At the SCAN level, Mo1 Nb6 Pd1 in #65 shows a theoretical band gap of 0.0 eV.
According to WC, Ge2 Si4 Ta3 in #5 has a density of states within about 0.2 eV of the Fermi level of 0.365 states/eV per atom.
According to HLE17, K1 Na1 O4 P1 Tl1 in #82 has a mean electron effective mass of 0.99 m_e.
At the PBEsol level, Sc4Pd3Au in Pm shows a formation energy of -0.9 eV/atom.
At the r2SCAN level, Co1 Ni4 Pt1 in #6 shows a formation energy of 0.0 eV/atom.
According to r2SCAN, Ba3 Fe2 Ge1 O9 in #164 has a volume of 12 Å³/atom.
At the rigid-ion Morse (force field) level, O8 Sn3 Ti1 in #71 ((001) biaxial strain, ε = +2%) shows a volume of 12 Å³/atom.
At the r2SCAN level, Ti3Co2Au3 in P-62m (+1.12% shear strain between [11-20] and [0001]) shows a density of states within about 0.2 eV of the Fermi level of 0.693 states/eV per atom, an energy relative to the unstrained cell of 0.348 meV/atom and a shear stress of 0.679 GPa.
At the vdW-DF-cx level, Co1 V4 Zn4 in #139 (remark: doubtful: it includes the strain energy of another functional's geometry) shows a formation energy of 0.0 eV/atom.
At the HISS+SOC level, beta-Y2Si2O7 in #12 shows a theoretical smallest direct gap of 7.523 eV.
According to HSE06, BaGe7P12 in R-3 (-1% biaxial strain in the (0001) plane) has a theoretical band gap of 1.7 eV. When unstrained BaGe7P12 (R-3) is measured, the band gap is 1.6 eV (powder, diffuse reflectance).
At the PBEsol level, B1 Ca1 Li1 N2 in #119 shows a lowest optical phonon at the zone centre (negative if imaginary) of 116.0 cm⁻¹, a mean electronic relative permittivity of 3.205, a long-wavelength refractive index (mean over directions) of 1.790 and a birefringence (extraordinary less ordinary index) of 0.195.